crystal; space group; case; measured; method; remark; result
MoSSe; P-6m2; +2% biaxial strain in the (0001) plane; -; vdW-DF-C09; -; volume 19.4 Å3/atom
WMoTe4; P-6m2; -1.6% biaxial strain in the (0001) plane; -; rev-vdW-DF2; -; "lattice parameter a 3.493 Å; lattice parameter c 14.22 Å; ρ_calc 8.732 g/cc; mean NN distance 2.732 Å; shortest center-to-vertex distance in the Mo coordination polyhedron 2.729 Å; longest Mo–X distance (X = first-shell neighbor) 2.729 Å"
CaZn₅; No. 191; -; formation enthalpy = -138.1 kJ/mol (ξ); DFT (LDA); -; formation enthalpy -0.28 eV atom⁻¹
In2SeS; Pm; +1.2% biaxial strain in the (001) plane; -; PBE+D3(BJ); -; calculated band gap 0.27 eV
CuPt-ordered Ga2PAs; R3m; -; -; GFN1-xTB (tight binding); -; lowest zone-center optical phonon frequency (negative if imaginary) 58.90 cm-1
SnSeTe; No. 156; -; -; PET-OMat-S (machine-learned potential); doubtful: it includes the strain energy of another functional's geometry; formation enthalpy -0.17 eV atom⁻¹
NdNiPdAl3; P63/mmc; -; -; DFT (PBEsol); -; "lattice parameter a 5.356 Å; lattice parameter c 8.154 Å; ρ_calc 6.398 g/cc; mean NN distance 2.648 Å; shortest center-to-vertex distance in the Ni coordination polyhedron 2.559 Å; longest Ni–X distance (X = first-shell neighbor) 2.559 Å"
WHfS₂Te₂; No. 187; +1% biaxial strain in (0001), no Poisson relaxation; -; rev-vdW-DF2; -; "mean NN distance 2.660 Å; shortest center-to-vertex distance in the Hf coordination polyhedron 2.577 Å; longest Hf–X distance (X = first-shell neighbor) 2.577 Å"
Ga₆AlP₂As₅; No. 160; +2% strain applied along the [0001] axis; -; SCAN; -; "m_h* (harmonic average over directions) 0.153 m₀; strain-induced change in total energy 4.386 meV atom⁻¹; σ_uniaxial (tensile > 0) 2.959 GPa"
Cd2MgSe3; P3m1; +4.5% uniaxial strain along [1-100]; -; DFT (PBEsol); -; "m_h* (harmonic average over directions) 0.221 m₀; strain-induced change in total energy 7.604 meV atom⁻¹; σ_uniaxial (tensile > 0) 2.104 GPa"
RuBC; No. 187; -; -; DFT (PBE); not the ground state; formation enthalpy 0.52 eV atom⁻¹
TiMo3Se4Te4; P3m1; -2% biaxial strain in the (0001) plane; -; vdW-DF2; -; electronic DOS in a window of about ±0.4 eV centered on the Fermi energy 0.320 states/eV per atom
Sc₂Ge₂O₅; No. 164; -; -; DFT (LDA); doubtful: it includes the strain energy of another functional's geometry; formation enthalpy -2.43 eV atom⁻¹
ordered In₀.₅Ga₀.₂₅Al₀.₂₅P; No. 156; P3m1 chemical order, 10% hetero-pairs; -; GFN1-xTB (tight binding); -; volume 23.9 Å3/atom
ordered SnS₀.₅Se₀.₅; No. 31; -1.5% (010) biaxial strain; -; DFT (LDA); doubtful: the gap is so narrow that the bands may be inverted; m_e* 0.22 m₀
iron oxyfluoride; No. 31; -; FeOF (P42/mnm): ordered moment = 4.8 μB (for Fe, 4.2 K); DFT (r2SCAN); -; largest local spin magnetic moment μ_spin 3.988 Bohr magnetons
ScNi₅; No. 191; +1.2% (101̄0) biaxial strain; -; DFT (PBE); -; magnetic moment 0.25 μB per atom
CaCuOSe; No. 47; -; -; SevenNet-l3i5 (machine-learned potential); without LO-TO splitting; highest optical phonon frequency at Γ 410 cm-1
AlB3As4; Imm2; -; -; PET-MAD-S 1.6+D3(BJ) (machine-learned potential); doubtful: it relaxed to a cell whose proportions differ from the given one's by over 8%; lowest zone-center optical phonon frequency (negative if imaginary) -125.5 cm-1
ordered Ta₀.₅Nb₀.₅AsSb₀.₂₅P₀.₇₅; No. 8; -1% (010) biaxial strain; -; DFT (PBEsol); -; calculated band gap 0.00 eV
sodium niobate; No. 161; -; NaNbO3 (Pbcm): band gap = 3.4 eV (approximate typical value); HSE06@PBE; -; calculated band gap 4.62 eV
TaNb3N4; Pmm2; -; -; PET-OMAD-S (machine-learned potential); without LO-TO splitting; highest optical phonon frequency at Γ 545 cm-1
TiWO₅; No. 6; -1.2% strain applied along the [001] axis; -; DFT (PBEsol); -; "longest W–X distance (X = first-shell neighbor) 2.117 Å; mean transverse strain ε_trans 0.189 %"
YScAlN₃; No. 8; -; -; DFT (PBEsol); -; formation enthalpy -1.61 eV atom⁻¹
ordered Si₂.₅Ge₀.₅C₂; No. 8; +1.6% (001) biaxial strain; -; DFT (PBEsol); -; "lattice parameter a 10.96 Å; length of lattice vector b 3.207 Å; lattice parameter c 8.023 Å; ρ_calc 3.550 g/cc; mean NN distance 1.955 Å; shortest center-to-vertex distance in the Ge coordination polyhedron 2.300 Å"
beta-zinc metaphosphate; -; -1% strain applied along the [010] axis; -; DFT (PBEsol); -; "strain-induced change in total energy 0.395 meV atom⁻¹; σ_uniaxial (tensile > 0) -0.616 GPa"
HfZrIr6B; P4mm; -; -; vdW-DF-cx; -; electronic DOS in a window of about ±0.2 eV centered on the Fermi energy 0.403 states/eV per atom
eulytine (bismuth orthosilicate); -; -; optical gap = 4.35 eV (single crystal, transmission cut-off wavelength); r²SCAN0; doubtful: the k-points may have missed a band edge, or a crossing of bands; calculated smallest valence-to-conduction band gap at the same k-point 6.487 eV
ordered Ga₀.₅Al₀.₅P₀.₅Sb₀.₅; No. 160; -0.75% (0001) biaxial strain; -; DFT (LDA); doubtful; electronic DOS in a window of about ±0.2 eV centered on the Fermi energy 0.035 states/eV per atom
LaCuSn; No. 194; -; -; WC; doubtful; electronic DOS in a window of about ±0.2 eV centered on the Fermi energy 0.272 states/eV per atom
ordered LiAl₀.₂₅Ga₀.₇₅O₂; No. 1; -1.2% (001) biaxial strain; -; DFT (PBEsol); -; calculated band gap 3.67 eV
CdMnTe₂; No. 122; -; -; DFT (PBEsol); "not the ground state; doubtful: it includes the strain energy of another functional's geometry"; energy per atom referenced to the P3̄m1 structure -44.91 meV atom⁻¹